Computed values

Formula, Space group, Case, experimental value, Theory, Remark, Result
TaSi3C4, P3m1, -, -, PET-OMAD-S (machine-learned potential), -, ΔH_f -0.11 eV/atom
tetragonal Co1 Mn1 Ni3 Pt3, P4mm, -, -, r2SCAN meta-GGA, doubtful: it includes the strain energy of another functional's geometry, ΔH_f -0.20 eV/atom
trigonal ordered MnTe0.5Se0.5, P3m1, spins alternating (11-20) planes, "MnTe0.5Se0.5 (alloy, P63mc): band gap 2.7 eV (film, UV-visible optical transmission)", HSE03, -, calculated E_gap 2.37 eV
monoclinic Br1 Cd1 S2 Sb1, C2/m, +1.5% uniaxial strain along [100], -, r2SCAN meta-GGA, -, static ε_r 34.5
HfTiN2, P-6m2, -3% biaxial strain in the (10-10) plane, -, r2SCAN meta-GGA, -, total magnetic moment per atom 0.15 μB/atom
cubic Co, Fm-3m, -, "Young's modulus 199.7 GPa (β (fcc), 298 K), C11 225 GPa (298 K); Co (P63/mmc): shear modulus 76.532 GPa", DFT (PBE), -, "near-Fermi-level density of states (DOS, window half-width ≈ 0.2 eV) 1.191 states/eV per atom; mean carrier speed at the Fermi energy 3.698 10⁵ m/s; spin polarization around the Fermi energy -74.44 %; Voigt–Reuss–Hill shear modulus 100.9 GPa; Hill-averaged Young's modulus 261.0 GPa; elastic modulus C11 289.6 GPa"
C, -, "two-dimensional crystal, +1.2% biaxial strain in its plane", -, SCC-DFTB+LJ (tight binding), -, calculated E_gap 0.00 eV
MnS, I-4m2, -, "MnS (α, Fm-3m): ordered moment 5 μB (for Mn, 4.2 K)", DFT (PBEsol), -, largest atomic spin magnetic moment 3.890 Bohr magnetons
CaZn3O4, P3m1, -, -, PBEsol+D3, -, electron band mass 0.22 m_e
monoclinic Mo1 O6 Te1, P21/m, -, -, SevenNet-l3i5 (machine-learned potential), without LO-TO splitting, highest Γ-point phonon frequency 940 cm⁻¹
hexagonal N3 Ta2 V1, P-6, -1.5% biaxial strain in the (0001) plane, -, DFT-LDA, -, (0001) out-of-plane strain 0.721 %
trigonal Re1 S3 Te1 W1, P3m1, -, -, r2SCAN+rVV10, -, "near-Fermi-level density of states (DOS, window half-width ≈ 0.2 eV) 0.292 states/eV per atom; spin polarization around the Fermi energy 53.41 %; largest atomic spin magnetic moment 0.690 Bohr magnetons"
monoclinic Hf1 Se2, P21/c, -, -, DFT (PBEsol), -, mean atomic volume 22.3 A^3/atom
B2 HfRu, -, -, -, r2SCAN meta-GGA, -, K_0 212 GPa
cubic PbHfO3, -, -, "PbHfO3 (perovskite, Pbam): band gap 3.4 eV (optical measurement)", r2SCAN meta-GGA, -, calculated E_gap 2.94 eV
hawleyite (CdS), -, -2% uniaxial strain along [001], "unstrained CdS (cubic, F-43m): band gap 2.5 eV (298 K)", GW (G0W0@PBE), -, calculated minimum direct energy gap 1.880 eV
rhombohedral ordered AlP0.5As0.5, R3m, on the lattice of Ga2PAs, -, DFT (PBEsol), -, average nearest-neighbor distance ⟨d_NN⟩ 2.381 Å; mean distance d_avg of the 4 nearest atoms from the Al site 2.403 Å
rhombohedral Bi1 Li4 Nb2 O12 Ta1, R3, -, -, optB88-vdW, -, electron band mass 2.41 m_e
trigonal Cd1 Hg1 Te3 Zn1, P3m1, -, -, optB88-vdW, doubtful: it includes the strain energy of another functional's geometry, ΔH_f -0.28 eV/atom
LiLa2RuO6, P21/c, -1.5% biaxial strain in the (100) plane, -, PET-OMat-S (machine-learned potential), not the ground state, "strain-induced change in total energy 3.245 meV/atom; average in-plane normal stress (+ tensile, − compressive) -2.783 GPa"
monoclinic Nb1 Pt1 Se2 Te2, Pm, -, -, DFT (PBE), -, calculated E_gap 0.00 eV
monoclinic ordered NbWAs1.5P2.5, Cm, "+2% uniaxial strain along [010], other dimensions held", -, DFT (PBEsol), -, "strain-induced change in total energy 5.059 meV/atom; σ (uniaxial, tension positive) 4.975 GPa"
monoclinic Al2 As3 Bi1 Ga2, Pm, -1.5% biaxial strain in the (001) plane, -, PET-OMat-S (machine-learned potential), -, mean atomic volume 25.5 A^3/atom
trigonal N6 Nb3 Ti2 V1, P3m1, +2% biaxial strain in the (0001) plane, -, DFT (PBEsol), -, unit cell dimension a 3.065 Å; c lattice constant 14.67 Å; crystallographic density D_x 7.087 g cm⁻³; average nearest-neighbor distance ⟨d_NN⟩ 2.135 Å; shortest V–X distance (X in the first shell) 2.079 Å; longest V–X distance (X = first-shell neighbor) 2.108 Å